DFT results

According to r2SCAN+SOC, SrPt3Ga4 (P4/mmm) has a N(E) within ~0.4 eV of EF of 0.412 states/eV per atom.

According to DFT-LDA, GeBi4Te7 (P-3m1) has a calculated widest band gap in the vicinity of the Fermi level of 0.425 eV and a calculated occupied-unoccupied gap of 0.425 eV. Measurements on it find a band gap of 0.17 eV (layered, alternating Bi2Te3 quintuple and GeBi2Te4 septuple layers, PbBi4Te7 type, single crystal, 23 K, ARPES).

At the HSE06 hybrid DFT level, the (100) surface plane of RbO2F2 (C2/m) (13.3 Å thick film) shows a N(E) within ~0.2 eV of EF of 0.168 states/eV per atom.

At the HSE06+D3 level, a nanosheet of Hf2Zr3S7Se3 (Cm) (1L) shows a calculated minimum direct band gap of 1.633 eV.